nickel oxide in R3̄m, Hᵢ[0] defect, supercell of 28 atoms, under oxygen-rich conditions | DFT-PBEsol | defect formation energy 1.54 eV
CoFe in P-6m2, (11-20) surface, 8.6 Å film | EAM (force field) | surface energy 2.02 J/m²
Hf2CN in P4/mmm | WC | computed band gap 0.00 eV
MoW₂ (0 1 0) in Fmmm, 6.7 Å thick layer | DFT-PBEsol | mean distance to the nearest neighbour 2.666 Å | distance between the film's outermost nuclei 4.307 Å | shortest distance between two atoms 2.665 Å
ordered Sc₀.₆Al₀.₄N in R3̄m, V_Al[0] defect, 40 atoms per supercell | DFT-PBE (remark: doubtful: the moment doesn't fit the electron count, so bands are partly filled on this k-mesh) | net spin moment of the cell 1.774 μB | largest spin moment on one atom 0.223 μB
NbW₄ in R3̄m, Ta_Nb defect, with 25% tantalum | DFT-PBE | lattice constant a 4.532 Å | lattice constant c 13.89 Å | mean distance from the doped site to its 8 nearest neighbours 2.786 Å | change in volume per atom 0.101 %
CrMoS₂Se₂ in P3m1, I_Se defect (next to 3 Mo), with 12.5% iodine | PBE+D3(BJ) | lattice constant a 3.181 Å | lattice constant c 12.42 Å | mean distance from the doped site to its 3 nearest neighbours 2.771 Å | change in volume per atom 1.907 %
Br₅ClRb₂Sn in I4mm | DFT-PBE | volume 36.2 Å³ per atom
Mo₃RbTe₃ (0001) in P6₃/m, 4.6 Å thick layer | DFT-PBEsol | electron affinity 4.34 eV
ordered W₀.₅Mo₀.₅S₂, W_Mo[0] defect in a sheet, 36 atoms per supercell | DFT-HSE06 | ionization potential 6.27 eV
HfTiN2 in P4/nmm, (100) surface, 4.7 Å film | PET-OMAD-S (machine-learned potential) | surface energy 2.96 J/m²
NiAs-type CrTe in P63/mmc, (11-20) surface, 8.1 Å film | HSE03 (remark: doubtful: this k-mesh is coarse for a metal) | work function 4.44 eV
GaInLi₃ (112̄0) in R3m, 11.5 Å thick layer | DFT-PBEsol (remark: doubtful) | density of states within about 0.2 eV of the Fermi level 0.302 states/eV per atom
Y2Sc2InN5 in I4/mmm, (110) surface, 9.5 Å film | DFT-PBE | surface energy 0.85 J/m²
H₃Li₂Rb (112̄0) in P3̄m1, 10.0 Å thick layer | DFT-r2SCAN (remark: doubtful: it includes the strain energy of another functional's geometry) | surface energy -0.20 J/m²
rhodium, film, in (311) orientation,, around 11 angstroms thick, outermost rhodium swapped out for ruthenium | DFT-r2SCAN | density of states within about 0.2 eV of the Fermi level 1.466 states/eV per atom
CuPt-ordered GaP₀.₅As₀.₅ (112̄0), 7.8 Å thick layer | DFT (LDA) | mean distance to the nearest neighbour 2.337 Å | distance between the film's outermost nuclei 6.498 Å | shortest distance between two atoms 2.305 Å
NbC in F-43m, (110) surface, 6.8 Å film | DFT-r2SCAN | work function 3.93 eV [lab value: NbC (Fm-3m): work function 3.8 eV]
IrPt in P4/mmm | DFT-r2SCAN | density of states within about 0.4 eV of the Fermi level 1.301 states/eV per atom | Drude plasma energy (mean over directions) 8.471 eV | Drude plasma energy (in the basal plane) 8.277 eV | Drude plasma energy (along c) 8.848 eV | resistivity times mean free path, ρλ (mean over directions) 4.070 10⁻¹⁶ Ω m² | resistivity times mean free path, ρλ (in the basal plane) 4.315 10⁻¹⁶ Ω m²
ScInSi2O7 in C2, Zn substituting for In, 1 in 4 | PBE0+D3(BJ)-ATM | computed widest gap near the Fermi level 5.074 eV | computed gap between filled and empty levels 0.949 eV | net spin moment of the cell 1 μB | largest spin moment on one atom 0.220 μB
CrLi₂O₃ in Cc | PET-OMat-S (machine-learned potential) | volume 8.5 Å³ per atom
rocksalt magnesium oxide, Hᵢ[0] defect, 54 atoms per supercell | DFT-PBEsol | net spin moment of the cell 1 μB | largest spin moment on one atom 0.272 μB
potassium in Fm3̄m | DFT-PBEsol (remark: doubtful) | volume 70.9 Å³ per atom [lab value: K (Im-3m): volume 71.77 Å³/atom (66 K, diffraction)]
ordered GaAs₀.₇₅P₀.₂₅ in P4̄3m, As_P[0] defect, 32 atoms per supercell | PW91 | computed widest gap near the Fermi level 0.393 eV | computed gap between filled and empty levels 0.393 eV [lab value: GaAs0.75P0.25 (alloy, F-43m): band gap 1.72 eV (film, photoluminescence)]
Al₂Ga₂Sr (0 1 0) in C2/m, 4.4 Å thick layer | DFT-PBEsol | mean distance to the nearest neighbour 2.777 Å | distance between the film's outermost nuclei 2.458 Å | shortest distance between two atoms 2.624 Å
alpha-quartz silica (0001) in P3₁21, 5.4 Å thick layer | DFT-PBE | electron affinity 4.65 eV [lab value: SiO2 (amorphous): electron affinity 0.9 eV (298 K)]
AgCuInSn in Pmn2₁ | SevenNet-l3i5 (machine-learned potential) | energy of formation 0.06 eV per atom
AlBiGaO₆Sc in R3 | DFT-PBE | bulk modulus 144 GPa
BC₅Li (0 1 0) in Amm2, 15.3 Å thick layer | RPBE | electron affinity 5.06 eV
Ba2CuHgS4 in P4/mmm, neutral Hg vacancy, 32-atom cell | DFT-r2SCAN | mean outward shift of the defect site's first shell of neighbours 0.326 Å | largest shift of a host atom 0.611 Å
cubic dicalcium silicide (1 1 1), 12.4 Å thick layer | DFT-PBE (remark: doubtful: it includes the strain energy of another functional's geometry) | surface energy 0.50 J/m²
WMo in Pmm2, (010) surface, 20.0 Å film | EAM (force field) | surface energy 2.39 J/m²